DFT results

1. SrCaP (P2/m): r²SCAN+D3(BJ) theoretical energy gap 0.00 eV
2. wurtzite InP (P63mc), +1.5% uniaxial strain along [1-100], other dimensions held: rMGGAC (remark: doubtful: the run may have ended in a false, metastable or unconverged electronic or spin state) theoretical energy gap 1.88 eV [experimental value: InP (P63mc): band gap = 1.42 eV (nanostructure, 300 K, photoluminescence)]
3. WRu3O8 (Immm): r²SCAN-L theoretical energy gap 0.00 eV
4. LiAgCl2 (I-42d): DFT-HSE06 theoretical energy gap 4.12 eV
5. kesterite Cu2CdGeS4 (I-4): r²SCANh theoretical energy gap 1.57 eV [experimental value: Cu2CdGeS4 (Pmn21): band gap = 2.04 eV (powder, external quantum efficiency edge)]
6. In3AlN3P (Cm): DFT-HSE06 theoretical energy gap 1.03 eV
7. KAsF6 (R-3): DFT-HSE06 theoretical energy gap 8.15 eV
8. ordered AgZnAl0.5Ga0.5Se3 (P1): DFT-HSE06 theoretical energy gap 1.31 eV